First-principles data

Calculations on Hf2V2Si3Ge in Pm (+0.8% biaxial strain in the (001) plane) with PBE yield a volume of 15.9 Å³/atom.
Calculations on chalcopyrite-type ZGP with PET-OMat-S (machine-learned potential) yield a volume of 20.5 Å³/atom. When it is measured, the volume is 20.05 Å³/atom (diffraction).
Calculations on GeSi$_{14}$C in P3m1 (-0.8% strain applied along the [11-20] axis) with PET-OMat-S (machine-learned potential) yield a volume of 19.2 Å³/atom.
Calculations on Fe$_{3}$Co$_{2}$Pt in P-3m1 with PBEsol yield a volume of 12.0 Å³/atom.